First-principles data

We ran r²SCAN on LiRhSi (Pnma) (non-spin-polarized) and found that its calculated band gap Eg is 0.00 eV.

We ran GGA-PBE on Rb2NaIO5 (I4mm) and found that its calculated band gap Eg is 0.87 eV.

Measurements on AgCdKS2 (alloy, P-3m1) find a band gap of 1.92 eV (diffuse reflectance). We ran HSEsol on AgCdKS₂ (Cmme) and found that its calculated band gap Eg is 2.64 eV.

When KNb₃O₆ (P6₃22) is calculated with HSE, the calculated band gap Eg is 0.87 eV.

We ran r²SCAN on As₂Au₃Na₂Tl (R3̄m) and found that its calculated band gap Eg is 0.00 eV.

We ran HSE on Ca₄CdSb₄ (Cmce) and found that its calculated band gap Eg is 0.12 eV.

We ran r²SCAN on LiNbVO3 (P63mc) and found that its calculated band gap Eg is 0.00 eV.

When Pb3O2(SO4) (Cmcm) is calculated with HSE, the calculated band gap Eg is 3.84 eV.